{"compound": "LiBC", "space_group": "No. 194", "method": "r2SCAN", "heat of formation [eV/atom]": -0.51}
{"compound": "Au2Pd6Zr", "space_group": "No. 12", "system": "(100) face, 4.2 Å slab", "method": "HISS", "work function φ [eV]": 5.17}
{"compound": "KNa2P", "space_group": "Pmmn", "system": "(010) surface, 12.8 Å film", "method": "PET-OMat-S (machine-learned potential)", "specific surface energy [J m⁻²]": 0.27}
{"compound": "Ga4PdRh3Y2", "space_group": "No. 21", "method": "PBEsol", "average DOS within approximately ±0.4 eV of the Fermi level [states/eV per atom]": 0.571}
{"compound": "ordered Sn0.2Ge0.8", "space_group": "No. 8", "system": "aluminum dopant on a tin site (site 1 of 2), 1 in every 6 substituted", "method": "HSE06", "substitution energy E_sub [eV]": 0.14}
{"compound": "Ti4O5", "space_group": "No. 87", "system": "(001) face, 8.3 Å slab", "method": "r2SCAN", "work function φ [eV]": 2.05}
{"compound": "VTiW2O8", "space_group": "No. 44", "method": "optB88-vdW", "average DOS within approximately ±0.4 eV of the Fermi level [states/eV per atom]": 0.505}
{"compound": "Fe2GaAl", "space_group": "Fm-3m", "method": "r2SCAN", "average DOS within approximately ±0.4 eV of the Fermi level [states/eV per atom]": 1.089, "spin polarization near the Fermi level [%]": -71.49, "largest single-site spin moment (m_max) [Bohr magnetons]": 2.362}
{"compound": "La6AgIn5", "system": "(010) film, about 8 Å thick ({110} on the underlying cubic axes), with Ga for the outermost In", "method": "PBEsol", "work function φ [eV]": 3.30}
{"compound": "PuSb", "space_group": "No. 225", "method": "PBEsol", "length of lattice vector a [Å]": 6.156, "D_calc [g/cm3]": 10.41, "mean nearest-neighbour (NN) spacing [Å]": 3.078, "average distance between Sb and its 6 nearest neighbours [Å]": 3.078, "measured": "a = 6.241 Å (diffraction), density 9.86 g/cm³ (fcc)"}
{"compound": "Ba2As", "space_group": "No. 139", "system": "(100) face, 7.4 Å slab", "method": "HSE06", "calculated E_gap [eV]": 0.00}
{"compound": "Au5AgGe2", "space_group": "No. 38", "method": "PBEsol", "average DOS within approximately ±0.4 eV of the Fermi level [states/eV per atom]": 0.321, "alloy formation enthalpy from the P63/mmc parent compounds Ag3Ge and Au3Ge [meV/atom]": -12.38}
{"compound": "ordered In0.125Ga0.5Al0.375N", "space_group": "No. 8", "method": "HSE06", "length of lattice vector a [Å]": 11.74, "lattice parameter b [Å]": 3.192, "unit-cell parameter c [Å]": 11.09}
{"compound": "AlAgZr2", "space_group": "No. 139", "system": "(100) face, 4.3 Å slab", "method": "mBEEF", "work function φ [eV]": 3.68}
{"compound": "Cu4Ca3", "space_group": "No. 148", "system": "neutral carbon interstitial defect, Cu-rich environment, 28 atoms per supercell", "method": "r2SCAN", "remark": "doubtful: it includes the strain energy of another functional's geometry", "formation energy E_f [eV]": 1.08}
{"compound": "GdCuO2", "space_group": "R-3m", "system": "(11-20) surface, 5.4 Å film", "method": "r2SCAN", "net magnetic moment μ [Bohr magnetons per atom]": 1.75}